Computed values

Formula	Symmetry	System	Functional	Calculated band gap [eV]	observed
C3PbSi2	P3m1, no. 156	-	GW (G0W0 from PBE)	1.03	-
BiScSe2Te	-	2D sheet	GLLB-SC	2.74	-
tetragonal O3PbTi	-	-	GW (G0W0 from PBE)	3.38	-
HfO2	Pa-3, no. 205	-	HSE06@PBE	5.78	HfO2 (monoclinic, P21/c): band gap 5.7 eV
CdGe2O7Sn	C2, no. 5	-2.4% biaxial strain parallel to (001), zero out-of-plane strain	HSE06@PBE	3.91	-
BIn3N4	P3m1, no. 156	-	PBEsol0	1.77	-
wurtzite InSb	-	+0.75% uniaxial deformation along [1-100]	DFT-LDA	0.00	unstrained InSb (F-43m): band gap 0.16 eV
Ba2BiO6Ta	I4/m, no. 87	-1.2% uniaxial deformation along [001]	GGA-PBE	2.52	Ba2BiO6Ta (R-3): band gap 3.2 eV (film, 40 nm, optical absorption)
PtSSe	P6_3mc, no. 186	-	PBE+D3(BJ)	0.00	-
Nb2O8TaW	P-1, no. 2	-3% [010] uniaxial strain, lateral dimensions fixed	GGA-PBEsol	0.00	-
nitratine (NNaO3)	-	at a pressure of 6 GPa	GLLB-SC	5.62	-
CuAu-ordered AlGaN2	-	-	HSE06@PBE	3.95	-